[AM05] monoclinic CuF2 [P21/c] (remark: in its own antiferromagnetic order): net spin moment = 0.00 μB/atom
[BEEF-vdW] TiBr2 (titanium dibromide) [#164] (remark: in its own antiferromagnetic order): net spin moment = 0.00 μB/atom
[optB88-vdW] gamma′-Fe4N [Pm-3m]: net spin moment = 1.96 μB/atom; vs experimental value: saturation moment per atom = 1.76 μB (γ', low temperature)
[PBE] AlB2-type vanadium diboride [#191]: net spin moment = 0.00 μB/atom
[PBE0] NaYbP2S6 [#2]: net spin moment = 0.10 μB/atom
[revPBE+D3] GdC2 (gadolinium dicarbide) [#139] (remark: in its own antiferromagnetic order): net spin moment = 0.00 μB/atom
[vdW-DF-cx] C15 NbCr2 [Fd-3m]: net spin moment = 0.00 μB/atom
[r2SCAN0] pyrite-type nickel disulfide [#205] (remark: in its own antiferromagnetic order): net spin moment = 0.00 μB/atom
[vdW-DF2] cubanite (CuFe2S3) (remark: in its own antiferromagnetic order): net spin moment = 0.00 μB/atom
[PBE+D3] CsGdHgSe3 [Cmcm] (remark: in its own antiferromagnetic order): net spin moment = 0.00 μB/atom
[optB88-vdW] CsTi3Bi5 [#191]: net spin moment = 0.00 μB/atom
[HSEsol] Na2Ti2As2O [#139] (remark: in its own antiferromagnetic order): net spin moment = 0.00 μB/atom
[PBE] KV4O10 [#63] (remark: in its own antiferromagnetic order): net spin moment = 0.00 μB/atom
[r2SCAN0] filled skutterudite CeRu4Sb12: net spin moment = 0.03 μB/atom
[HSE06+D3] rutile ruthenium dioxide (remark: in its own antiferromagnetic order): net spin moment = 0.00 μB/atom
[LAK] Nd3Ni13B2 [P6/mmm] (remark: in its own antiferromagnetic order; 4f moments left out): net spin moment = 0.00 μB/atom; vs experimental value: Nd3Ni13B2 (phase not stated): saturation moment per atom = 0.381 μB (4.2 K, at 9 T)
[r2SCAN0] Ni3TeO6 (nickel orthotellurate) [#146] (remark: in its own antiferromagnetic order): net spin moment = 0.00 μB/atom
[HSE06] beta1-trinickel silicide: net spin moment = 0.06 μB/atom
[PBE] UB2 (uranium diboride) [#191]: net spin moment = 0.00 μB/atom
[r2SCAN+D4] L12 CrPt3 [#221] (remark: in its own antiferromagnetic order): net spin moment = 0.00 μB/atom; vs experimental value: net moment = 0.63 μB/atom (from the magnetisation, on an annealed alloy)
[r2SCAN+D3] calcite-type iron borate (remark: D3 may have made this false; in its own antiferromagnetic order): net spin moment = 0.00 μB/atom
[BEEF-vdW] NaCl-type cerium monosulfide (remark: in its own antiferromagnetic order): net spin moment = 0.00 μB/atom
[r2SCANh] Fe7C3 [Pnma]: net spin moment = 1.69 μB/atom
[PBE0] L21 Pd2HfIn: net spin moment = 0.00 μB/atom